First-principles data

When CdCu₂GeS₂Te₂ (C2) is calculated with PET-OMat-S (machine-learned potential), the volume per atom is 24.7 Å³ per atom.
We ran rev-vdW-DF2 on 18R-tin(IV) selenide and found that its volume per atom is 26.2 Å³ per atom. When SnSe2 (P-3m1) is measured, the volume is 25.73 Å³/atom (diffraction).
When RbInAsH (P63mc) is calculated with r²SCAN, the volume per atom is 26.5 Å³ per atom.
We ran HSE on GaAgU (P6₃/mmc) and found that its volume per atom is 20.0 Å³ per atom.
We ran r²SCAN on Ge₃Sn₂SeTe₄ (Imm2) (+3% biaxial strain in the (001) plane) and found that its volume per atom is 30.2 Å³ per atom.
We ran r²SCAN on Zn₃AuPdNi (I4/mmm) (-1.5% biaxial strain in the (110) plane) and found that its volume per atom is 13.6 Å³ per atom.
When Sr₂AgLiTe₂F₂ (P4̄m2) is calculated with LDA, the volume per atom is 20.7 Å³ per atom.
We ran HSE on Cu4Zr2Te5S (Cm) (+4.5% biaxial strain in the (001) plane) and found that its volume per atom is 26.0 Å³ per atom.
When C₁₀H₄N₂S₂ (P2₁/c) (+2% biaxial strain in the (010) plane) is calculated with HSE06+D3(BJ), the volume per atom is 12.6 Å³ per atom. When unstrained C10H4N2S2 (P21/c) is measured, the volume is 12.86 Å³/atom (293 K, diffraction).
When Ba2CoAgN (P4/mmm) is calculated with LDA, the volume per atom is 22.0 Å³ per atom.
When BaYFeNiO5 (P4mm) is calculated with PET-OMat-S (machine-learned potential), the volume per atom is 13.2 Å³ per atom.
We ran HSE06+D3 on CH₄N₂Se (P2₁2₁2) (at 3 GPa) and found that its volume per atom is 10.0 Å³ per atom.
We ran PET-MAD-S 1.6 (machine-learned potential) on Ti3Ru2Cu (P4/mmm) (+0.8% uniaxial strain along [001]) and found that its volume per atom is 14.6 Å³ per atom.
We ran GGA-PBEsol on SnCo₂Hf (P4/mmm) and found that its volume per atom is 14.9 Å³ per atom. In experiments on SnCo2Hf (Fm-3m), the volume is 15.03 Å³/atom (diffraction).
When Sn2Ta2O7 (C2/m) (+1% biaxial strain in the (001) plane) is calculated with GGA-PBEsol, the volume per atom is 13.8 Å³ per atom. In the lab, unstrained Sn2Ta2O7 (Fd-3m) shows a volume of 13.08 Å³/atom (diffraction).
We ran GFN1-xTB (tight binding) on germanium carbide (P6₃/mmc) (-3.6% uniaxial strain along [0001]) (remark: doubtful: it relaxed to a cell whose proportions differ from the given one's by over 8%) and found that its volume per atom is 18.5 Å³ per atom.
We ran HSE on Al₇Ti (Fm3̄m) and found that its volume per atom is 16.0 Å³ per atom.
When HgN₂ (C2/m) (at 1 GPa) is calculated with PET-OMAD-S+D3(BJ) (machine-learned potential) (remark: doubtful: it relaxed to a cell whose proportions differ from the given one's by over 8%), the volume per atom is 17.8 Å³ per atom.
We ran r²SCAN on MoWO₆ (P3m1) (P3m1 order with 67% unlike pairs) and found that its volume per atom is 14.1 Å³ per atom.
We ran r²SCAN on Sr₄SeTe₃ (Cmmm) and found that its volume per atom is 36.0 Å³ per atom.
When Mo₃CrV₈ (C2/m) (+0.5% biaxial strain in the (100) plane) is calculated with GGA-PBEsol, the volume per atom is 13.4 Å³ per atom.
When AuRhCr (P4/nmm) is calculated with r²SCAN (remark: not the ground state; doubtful), the volume per atom is 14.3 Å³ per atom.
We ran r²SCAN on TlPdY (P6̄2m) and found that its volume per atom is 22.2 Å³ per atom. Measurements on TlPdY (P-62m) find a volume of 21.67 Å³/atom (diffraction).
When As2Te3 (C2/m) is calculated with vdW-DF2, the volume per atom is 33.5 Å³ per atom.